Calculated properties

Within DFT-PBEsol, trigonal RuCoNiAl₆ in P3m1 (constrained to the RuCoNiSi₆ lattice) is found to have an average nearest-neighbor distance of 2.323 Å and a mean distance between the Al site and its first-shell neighbors of 2.533 Å. Within DFT (LDA), VWS3Se in P3m1 (on the lattice of NbWS3Se) is found to have an electronic DOS in a window of about ±0.2 eV centered on the Fermi energy of 0.388 states/eV per atom, a spin polarization around the Fermi energy of -46.38 % and a maximum atom-resolved spin moment of 0.732 μ_B. Within r²SCAN+D3(BJ), tetragonal Bi₂S₂Te in I4₁md is found to have a ρ of 6.217 g/cm^3, an average nearest-neighbor distance of 2.678 Å, a cell length a of 6.938 Å, a c-axis lattice parameter of 13.53 Å and an average nearest-neighbor distance at the 2-coordinate Bi site of 2.579 Å. Within HSEsol, cubic Sn₃As₄ in I4̄3d (remark: doubtful: the step to a band edge, which was taken from another method's bands, may not hold here) is found to have a computed E_g^dir of 0.520 eV. Pb2ZrTiO6 in Pmm2 (+3% biaxial strain in the (001) plane) was studied in DFT-PBEsol, where its average in-plane stress (σ_xx + σ_yy)/2 (tensile > 0) equals 2.926 GPa. rhombohedral MnSbS₃ in R3̄ (-0.8% isotropic strain within the (0001) plane) was studied in vdW-DF-C09, where its magnetic moment equals 0.00 μB/atom. Within DFT-PBE, trigonal TaNbS₂Se₂ in P3m1 (remark: doubtful: it includes the strain energy of another functional's geometry) is found to have an enthalpy of formation of -0.97 eV/atom. Within optB86b-vdW, half-Heusler HfNiSi (uniaxially strained by +2.25% along [001], zero transverse strain) is found to have an E_strain of 6.513 meV atom⁻¹ and a uniaxial stress (tension positive) of 5.788 GPa. Within PET-OMat-S (machine-learned potential), HfZn2Ga in P4/mmm is found to have a B_0 of 102 GPa. Measurements on unstrained LaScO3 (Pnma) find a volume of 13.31 Å³/atom (diffraction). orthorhombic LaScO3 in Pnma (+1.5% uniaxial strain along [100]) was studied in DFT-PBEsol, where its V/N equals 13.1 Å^3/atom. Within PET-OMAD-S (machine-learned potential), rhombohedral ScBN₂ in R3m is found to have a frequency of the lowest Γ-point optical mode (negative values denote imaginary frequencies) of -109.1 cm-1. hexagonal TaWTe₄ in P6̄m2 was studied in DFT-r2SCAN, where its electronic DOS in a window of about ±0.2 eV centered on the Fermi energy equals 0.476 states/eV per atom. Within DFT-HSE06, an atomically thin sheet of cadmium selenide (CdSe) is found to have an electron affinity of 4.41 eV. Within WC, YIn2N3 in Immm (remark: doubtful: the gap is so narrow that the bands may be inverted) is found to have a directional harmonic mean hole mass ⟨1/m_h*⟩⁻¹ of 0.450 mₑ. hexagonal AgC₆ in P6/mmm was studied in DFT (LDA) (remark: doubtful: it relaxed to a cell whose proportions differ from the given one's by over 8%), where its V/N equals 12.0 Å^3/atom. Within DFT-PBE, monoclinic TiSi₂O₆ in C2 is found to have a directional harmonic mean hole mass ⟨1/m_h*⟩⁻¹ of 2.675 mₑ.